Simulation summary

With PET-OMat-S (machine-learned potential), we obtain for WNb3Ta4 (P4/mmm, tetragonal) a bulk modulus of 190 GPa.

Calculations on InCrHf2 (P4/mmm, tetragonal) (+1.6% axial strain in the [100] direction) with hybrid DFT (HSE06) yield a density of states within about 0.2 eV of the Fermi level of 0.364 states/eV per atom, a mean Fermi velocity of 4.604 10⁵ m/s, an energy relative to the unstrained cell of 2.671 meV/atom and a uniaxial stress, positive in tension of 2.708 GPa.

Calculations on Hg3MgSSe2Te (Cm, monoclinic) ((100)-plane biaxial strain: +2.4%) with DFT (r2SCAN) yield a calculated band gap of 0.24 eV.

Calculations on InNa5O4 (P2/m, monoclinic) with DFT (r2SCAN) yield a volume of 12.9 Å³ per atom.

Calculations on WGaO4F (P4/nmm, tetragonal) with DFT (PBEsol) yield a static permittivity of 8.6.

Calculations on Zn3S2Te (P3m1, trigonal) ((0001)-plane biaxial strain: -1%) with Stillinger-Weber (force field) yield a volume of 22.7 Å³ per atom.

Experiment gives unstrained Pt (Fm-3m) a volume of 15.08 Å³/atom (diffraction). With DFT (PBEsol), we obtain for Pt (+2% axial strain in the [111] direction) a volume of 15.1 Å³ per atom.

Calculations on RuCuAg2 (P4mm, tetragonal) with hybrid DFT (HSE06) yield a density of states within about 0.2 eV of the Fermi level of 0.581 states/eV per atom, a mean Fermi velocity of 5.051 10⁵ m/s, a shear modulus (Hill average) of 39.73 GPa, a Young's modulus (Hill average) of 108.9 GPa, a Poisson's ratio (Hill average) of 0.371 and a longitudinal speed of sound in a polycrystal of 4.288 km/s.

Calculations on MnCrTa (Imma, orthorhombic) with DFT (PBEsol) (remark: without LO-TO splitting) yield a top optical phonon of 388 cm⁻¹.

Calculations on MnRb2Cl5Br (I4mm, tetragonal) with DFT (PBEsol) yield a net moment of 0.33 μB per atom.

With r2SCAN+rVV10, we obtain for ordered Ta0.5Nb0.5Co3 (P4/mmm, tetragonal) a volume of 11.7 Å³ per atom.

Calculations on Cd3AsBr2Cl (Pm, monoclinic) with TASK yield a calculated band gap of 2.13 eV.